Computed values

* Li7AlTa2O10 (C2): r2SCAN meta-GGA V/N 9.0 A^3/atom
* Mg₄AsCl₅ (No. 12): r2SCAN+rVV10 V/N 21.7 A^3/atom
* CsCu₃Au₆ (No. 162): DFT (PBE) V/N 23.0 A^3/atom
* SrPd₂Si₂ (No. 139): r2SCAN+rVV10 V/N 18.3 A^3/atom
* GdPt (No. 62): r2SCAN meta-GGA V/N 22.6 A^3/atom; vs observed: volume 22.25 Å³/atom (diffraction)
* EuIr2B2 (I4/mmm): DFT (PBE) V/N 15.5 A^3/atom; vs observed: EuIr2B2 (Fddd): volume 14.99 Å³/atom (diffraction)
* Li₂Al₂CO₂ (No. 166): r2SCAN meta-GGA V/N 9.9 A^3/atom
* YbNiAl (P-62m): r2SCAN meta-GGA V/N 17.5 A^3/atom
* Ba₃AlSnF₅ (No. 186): r2SCAN meta-GGA V/N 22.6 A^3/atom
* NbIO₆ (No. 4): r2SCAN+D4 V/N 12.4 A^3/atom
* defect chalcopyrite zinc thiogallate: HSE06+D3 V/N 20.2 A^3/atom
* Pd₆Tl₂B (No. 123), non-spin-polarized: r2SCAN meta-GGA V/N 15.8 A^3/atom
* AlMoReO₈ (No. 156): DFT-LDA V/N 14.0 A^3/atom
* fluoborite (Mg₃(BO₃)F₃): r2SCAN meta-GGA V/N 10.4 A^3/atom; vs observed: volume 10.41 Å³/atom (diffraction)
* HgHf3Te2 (P4/mmm): r2SCAN+rVV10 V/N 25.8 A^3/atom
* YCoGe3 (I4mm): r2SCAN meta-GGA V/N 17.5 A^3/atom
* spinel trinickel tetrasulfide: DFT (PBE) V/N 15.1 A^3/atom; vs observed: volume 15.10 Å³/atom (diffraction)
* LiInMo₂O₈ (lithium indium molybdate) (No. 15): r2SCAN meta-GGA V/N 11.5 A^3/atom; vs observed: volume 11.33 Å³/atom (diffraction)
* YTeCl (No. 11): vdW-DF-cx V/N 32.8 A^3/atom
* DyCoSi (Pnma): r2SCAN meta-GGA V/N 16.5 A^3/atom; vs observed: volume 16.86 Å³/atom (diffraction)
* Na₂Cu₄S₃ (No. 12): r2SCAN meta-GGA V/N 16.3 A^3/atom; vs observed: volume 16.50 Å³/atom (diffraction)
* La₂IrSn (No. 139): r2SCAN+rVV10 V/N 26.0 A^3/atom
* CaRh3 (R-3m): r2SCAN meta-GGA V/N 17.2 A^3/atom
* Rh₃Te₄ (No. 12): r2SCAN meta-GGA V/N 22.2 A^3/atom
* PaO2F (P-3m1): DFT (PBE) V/N 14.3 A^3/atom
* ErNi₂Si₂ (No. 139): r2SCAN meta-GGA V/N 14.5 A^3/atom; vs observed: volume 14.84 Å³/atom (295 K, diffraction)
* HgNb2Te4 (P3m1): vdW-DF3-opt2 V/N 28.1 A^3/atom
* Ti8CN4 (P-4m2): r2SCAN meta-GGA V/N 11.7 A^3/atom
* Tl₈Sm₇InSe₁₆ (No. 12), non-spin-polarized: r2SCAN+rVV10 V/N 29.4 A^3/atom
* LiAlO₂ (lithium aluminum oxide) (No. 227): r2SCAN meta-GGA V/N 7.9 A^3/atom; vs observed: LiAlO2 (P41212): volume 10.43 Å³/atom (345 K, diffraction)
* CdNiO₃ (No. 148): r2SCAN+U V/N 10.9 A^3/atom
* ZnRh2O4 (Fd-3m): r2SCAN meta-GGA V/N 11.0 A^3/atom; vs observed: volume 11.12 Å³/atom (diffraction)